DFT results

LaPO₄ in I4̄2m; HSE06; computed electronic band gap: 6.8 eV [expt.: LaPO4 (P21/c): optical gap 8.0 eV (host exciton creation energy near 10 K)]
BiSbTeS₂ in R3̄m; r²SCAN; electronic contribution to the dielectric constant: 16.88
CaZrF₆ in P1̄; HSE06; computed electronic band gap: 8.6 eV
Rb₂SeBr₂Cl₄ in I4/mmm; HSE06; computed electronic band gap: 2.6 eV
NaBeBr₃ in C2/c; r2SCAN+rVV10; crystallographic density Dx: 3.52 g/cm3; decomposition energy (negative if stable): 23 meV atom⁻¹; cohesive energy: 3.27 eV/atom
Li2AuAl3 in P3m1; PBEsol; magnetization M: 0.0 μB per atom
NbGeSb in P4/nmm; linear response in PBEsol; total EPC strength: 0.14
anti-K2NiF4-type Ba₄As₂O; r2SCAN+rVV10; electron effective mass: 0.29 m₀
TlCNO in Ima2; r2SCAN+rVV10 (remark: without LO-TO splitting); highest-frequency Γ mode without LO–TO splitting: 2090 cm-1
YFe2B2 in I4/mmm; PBEsol; ΔEf: -0.5 eV/atom
Rb2PdCl4 in P4/mmm; r2SCAN+rVV10; Cl EFG Vzz: 17.79 10²¹ V/m²; chlorine quadrupole asymmetry parameter: 0.15; ³⁵Cl nuclear quadrupole resonance frequency: 17.64 MHz; ³⁵Cl quadrupolar coupling constant CQ: 35.14 MHz
LiCuSn in F-43m; r²SCAN; magnetization M: 0.0 μB per atom